First-principles data

| Crystal | Space group | Functional | Volume [Å³/atom] | lab value |
|---|---|---|---|---|
| Cs3VO2S2 | Imm2, orthorhombic | DFT-PBEsol | 32 | - |
| tetragonal CrB | - | SevenNet-l3i5 (machine-learned potential) | 8 | CrB (Cmcm): volume = 8.50 Å³/atom (diffraction) |